First-principles data

When body-centered cubic barium metal is calculated with DFT (LDA), the volume is 49.7 Å³/atom. When it is measured, the volume is 62.50 Å³/atom (5 K, diffraction).

We ran DFT (PBE) on rock-salt niobium monocarbide (5 GPa) and found that its density of states within about 0.2 eV of the Fermi level is 0.373 states/eV per atom, its mean Fermi velocity is 7.929 10⁵ m/s, its Drude plasma energy (mean over directions) is 7.407 eV and its resistivity times mean free path, ρλ (mean over directions) is 7.189 10⁻¹⁶ Ω m².

We ran DFT (r2SCAN) on β-lithium aluminide ((001) biaxial strain, ε = +1%) and found that its calculated band gap is 0.00 eV. In experiments on unstrained LiAl (NaTl type, Fd-3m), the band gap is 0 eV (metallic, no gap).

When otavite (cadmium carbonate) (12 GPa) is calculated with DFT (PBEsol), the lattice constant a is 4.925 Å, the lattice constant c is 14.81 Å, the density is 5.524 g/cm³, the mean distance to the nearest neighbour is 1.472 Å, the shortest distance from Cd to its first shell of neighbours is 2.220 Å and the longest distance from Cd to its first shell of neighbours is 2.220 Å. Experimentally, CdCO3 (calcite type (otavite), R-3c) at ambient pressure has a = 4.92, c = 16.298 Å (299 K, X-ray diffraction). Experimentally, CdCO3 (otavite, R-3c) at ambient pressure has a density of 5.024 g/cm³ (from X-ray cell).

When ordered Ga0.5Al0.5N (space group P4/mmm) is calculated with HSE06@PBE, the calculated smallest direct gap is 3.447 eV.

We ran DFT (PBEsol) on MgZn2O3 (space group I-4m2) (+1.5% strain applied along the [001] axis) and found that its volume is 11.8 Å³/atom.

When Ru3Ni (space group P-6m2) is calculated with DFT (r2SCAN), the volume is 12.9 Å³/atom.

When GaAl2PN2 (space group Cm) is calculated with DFT (PBEsol), the density is 3.777 g/cm³, the mean distance to the nearest neighbour is 1.983 Å, the lattice constant a is 11.13 Å, the lattice constant b is 3.356 Å, the lattice constant c is 4.726 Å and the β of the conventional cell is 114.5 °.

When ordered W0.75Mo0.25 (space group Pm-3m) is calculated with DFT (PBE), the formation energy is 0.47 eV/atom.

We ran DFT (PBEsol) on Zn2SeTe (space group P-4m2) (+3% uniaxial strain along [001], other dimensions held) and found that its mean distance to the nearest neighbour is 2.532 Å, its shortest distance from Se to its first shell of neighbours is 2.501 Å and its longest distance from Se to its first shell of neighbours is 2.501 Å.

When ordered AlAs0.5Sb0.5 (space group P-4m2) (4 GPa) is calculated with PET-OMat-S (machine-learned potential), the volume is 25.2 Å³/atom.

When NiZn3 (space group P4/mmm) is calculated with DFT (r2SCAN), the volume is 12.8 Å³/atom.

When hexagonal diamond silicon is calculated with WC, the lowest optical phonon at the zone centre (negative if imaginary) is 91.30 cm⁻¹.

We ran DFT (PBEsol) on Sc2InN3 (space group I4/mmm) and found that its shear modulus (Hill average) is 131.9 GPa, its Young's modulus (Hill average) is 324.1 GPa, its elastic constant C11 is 398.7 GPa, its elastic constant C12 is 85.59 GPa and its elastic constant C13 is 122.6 GPa.

When zinc-blende ZnS (space group F-43m) (at 1.5 GPa) is calculated with DFT (PBEsol), the electron effective mass is 0.17 m_e. When ZnS (cubic, F-43m) at ambient pressure is measured, the electron mass is 0.34 m_e.

We ran PET-OMAD-S (machine-learned potential) on ordered AlP0.5As0.5 (space group P3m1) and found that its bulk modulus is 74 GPa.

We ran DFT (LDA) on CaCu2Si2 (space group I4/mmm) and found that its volume is 15.3 Å³/atom. Experiment gives CaCu2Si2 (I4/mmm) a volume of 16.32 Å³/atom (diffraction).

We ran PET-OMAD-S (machine-learned potential) on silicon carbide (SiC) (space group P3m1) (-2% strain applied along the [1-100] axis) and found that its energy relative to the unstrained cell is 5.589 meV/atom and its uniaxial stress, positive in tension is -8.360 GPa.

When Au2CuAl (space group I-4m2) is calculated with DFT (PBEsol), the density is 13.48 g/cm³, the mean distance to the nearest neighbour is 2.687 Å, the lattice constant a is 3.800 Å, the lattice constant c is 8.265 Å and the mean distance from the Au site to its 12 nearest neighbours is 2.767 Å.

We ran DFT (PBEsol) on ordered AlAs0.25P0.75 (space group P-43m) (remark: doubtful) and found that its mean electronic relative permittivity is 8.605 and its long-wavelength refractive index (mean over directions) is 2.933.

When TiNiGe (space group F-43m) (constrained to the TiPtGe lattice) is calculated with DFT (LDA), the electron effective mass is 1.02 m_e.

We ran DFT (PBEsol) on ordered Mg0.5Zn0.5Se (space group P3m1) ((0001) biaxial strain, ε = -0.5%) and found that its strain normal to the (0001) plane is 0.386 %.

We ran r²SCAN+SOC on Ta2RuN3 (space group P-62m) and found that its calculated band gap is 0.00 eV.

When calcium magnesium nitride (CaMg2N2) (space group P-3m1) is calculated with hybrid DFT (HSE06), the calculated smallest direct gap is 3.278 eV. When it is measured, the band gap is 3.2 eV (trigonal P-3m1, powder, 300 K, diffuse reflectance).

When WTiC2 (space group P-6m2) is calculated with DFT (r2SCAN), the resistivity at 300 K is 76.1 μΩ cm.

We ran DFT (PBEsol) on ordered Ta0.5Nb0.5Si (space group P-6m2) and found that its density of states within about 0.2 eV of the Fermi level is 0.833 states/eV per atom, its mean Fermi velocity is 4.018 10⁵ m/s, its Drude plasma energy (mean over directions) is 4.751 eV, its Drude plasma energy (in the basal plane) is 4.285 eV, its Drude plasma energy (along c) is 5.567 eV and its resistivity times mean free path, ρλ (mean over directions) is 10.49 10⁻¹⁶ Ω m².

When half-Heusler HfNiSn (space group F-43m) (+1.2% biaxial strain in the (001) plane) is calculated with revPBE, the energy relative to the unstrained cell is 5.449 meV/atom and the mean in-plane stress, positive in tension is 3.058 GPa.

When 3R-silver indium oxide (8 GPa) is calculated with SCAN, the volume is 13.9 Å³/atom. In experiments on AgInO2 (R-3m) at ambient pressure, the volume is 14.63 Å³/atom (diffraction).

We ran DFT (LDA) on BaAuP (space group P63/mmc) and found that its volume is 24.4 Å³/atom.

When wurtzite gallium(III) nitride ((0001) biaxial strain, ε = +0.75%) is calculated with Stillinger-Weber (force field), the volume is 11.6 Å³/atom. When unstrained GaN (P63mc) is measured, the volume is 11.52 Å³/atom (diffraction).

We ran DFT (PBEsol) on 2H-CuGaO2 (space group P63/mmc) (remark: doubtful) and found that its thermal expansion coefficient along the c axis at 300 K is 1.499 10⁻⁶/K.

When AuSn2 (space group Fm-3m) is calculated with MACE-MPA-0 (machine-learned potential), the formation energy is -0.13 eV/atom. Experiment gives AuSn2 (Pbca) a formation enthalpy of -42.5 kJ/mol, or -0.147 eV per atom (by solution calorimetry).